Simulation summary

We ran PBEsol0 on Bi2FeAlO6 in R3 (+1% biaxial strain in the (0001) plane) (remark: not the ground state) and found that its magnetic moment is 0.50 μB/atom. When BaRhFeO4 in Pmmn is calculated with PBE+U, the ΔEf is -1.95 eV per atom. We ran PBE on SnGe4Te5 in I4/mmm, #139 (P = 2 GPa) and found that its volumetric strain is -3.883 %. We ran optB86b-vdW on YScIn2N4 in Pmm2 (-0.8% uniaxial strain along [100]) and found that its cell volume per atom is 12.8 Å3/atom. When SiGe in P3m1, #156 ((11-20) plane strained biaxially by +3%, remaining dimensions unchanged) is calculated with PBEsol, the average nearest-neighbor distance ⟨dNN⟩ is 2.430 angstrom, the shortest Si–neighbor distance in the first coordination shell is 2.398 angstrom and the maximum first-shell bond length around silicon is 2.469 angstrom. When NbScBa2O6 in P4/mmm, #123 (ε_biax = -2% in the (001) plane) is calculated with PET-OMat-S (machine-learned potential), the E(ε) − E(0) is 11.64 meV atom⁻¹ and the mean in-plane stress σ∥ (positive = tensile) is -6.672 GPa. We ran HSE06@PBE on SnPb2S2Se in Cm, #8 and found that its theoretical electronic band gap is 0.62 eV. We ran PBEsol on GaAlAs2 in Pmn21, #31 and found that its cell volume per atom is 23.0 Å3/atom. We ran rigid-ion Morse (force field) on ZnSr3O4 in Pm-3m, #221 and found that its bulk modulus is 82 GPa. We ran PBEsol on merenskyite (palladium ditelluride) (P = 6 GPa) and found that its a-axis length is 3.966 angstrom, its lattice constant c is 4.905 angstrom, its D_calc is 8.988 g/cc, its average nearest-neighbor distance ⟨dNN⟩ is 2.662 angstrom, its shortest Pd–neighbor distance in the first coordination shell is 2.662 angstrom and its maximum first-shell bond length around palladium is 2.662 angstrom. When PdTe2 (Cd(OH)2 (C6) type, P-3m1) at ambient pressure is measured, the density is 8.33 g/cm³ (single crystal, pycnometry). When PdTe2 (Cd(OH)2 type, P-3m1) at ambient pressure is measured, a = 4.037, c = 5.126 Å (293 K, X-ray powder diffraction). We ran PBE+U on double perovskite ReCoSr2O6 (remark: not the ground state) and found that its magnetic moment is 0.20 μB/atom. We ran PBE on AlCuSiSe4 in I-4, #82 and found that its frequency of the lowest Γ-point optical mode (negative values denote imaginary frequencies) is 72.65 cm-1 and its ε∞ (isotropic average) is 7.962. When GeSi3C3Sn in P3m1, #156 (ε_biax = +2.4% in the (11-20) plane) is calculated with PBE, the cell volume per atom is 14.8 Å3/atom. When Sn15C in Amm2, #38 is calculated with PBE, the cell volume per atom is 33.6 Å3/atom. We ran revPBE on InAlAsSb in R3m and found that its ΔEf is -0.26 eV per atom. We ran PBEsol on α-tin in Fd-3m, #227 and found that its νH is 0.276, its Vickers hardness (empirical model) is 3.331 GPa, its longitudinal acoustic velocity (polycrystalline average) is 3.555 km/s, its shear sound speed (polycrystalline) is 1.977 km/s and its elastic-constant Debye temperature TD is 200.5 K. In the lab, it shows a Debye temperature of 210 K (gray). In the lab, Sn (I41/amd) shows a longitudinal speed of sound of 3.32 km/s (298 K). In the lab, Sn (body-centred tetragonal, I41/amd) shows a Knoop hardness of 7 kgf/mm². In the lab, Sn (tetragonal, I41/amd) shows a Poisson's ratio of 0.33 (298 K). In the lab, Sn (β-Sn (white), I41/amd) shows a transverse speed of sound of 1650 m/s (293 K). We ran PET-OMat-S (machine-learned potential) on alpha-zinc thioaluminate (uniaxial [110] strain of +0.8%) and found that its E(ε) − E(0) is 0.394 meV atom⁻¹ and its axial stress under uniaxial loading (tensile positive) is 0.899 GPa. We ran r2SCAN on BiKO2 in R-3m, #166 (P = 2.5 GPa) and found that its volumetric strain is -3.022 %. When RhSe2 in P-3m1 is calculated with PET-OMAD-S (machine-learned potential) (remark: doubtful: it includes the strain energy of another functional's geometry), the energy difference ΔE vs. the pyrite-type (Pa-3) polymorph is 71.58 meV atom⁻¹. When high tridymite (silica) (ε_biax = +1% in the (0001) plane) is calculated with PBEsol, the cell volume per atom is 17.3 Å3/atom. Experiment gives unstrained SiO2 (P63/mmc) a volume of 15.23 Å³/atom (diffraction). When WMoO6 in P4/mmm (at 5 GPa) is calculated with LAK, the theoretical electronic band gap is 0.36 eV. When Ta5N6 in P63/mcm, #193 (ε_biax = +1% in the (0001) plane) is calculated with PET-MAD-S 1.6 (machine-learned potential), the cell volume per atom is 11.2 Å3/atom. In the lab, unstrained Ta5N6 (P63/mcm) shows a volume of 10.92 Å³/atom (diffraction). When Ag2YTm in Fm-3m, #225 is calculated with PBE, the cell volume per atom is 24.3 Å3/atom. We ran PBEsol on Ge3SiO8 in C2/m, #12 (uniaxial [100] strain of -1.6%) and found that its E(ε) − E(0) is 1.504 meV atom⁻¹ and its axial stress under uniaxial loading (tensile positive) is -3.300 GPa.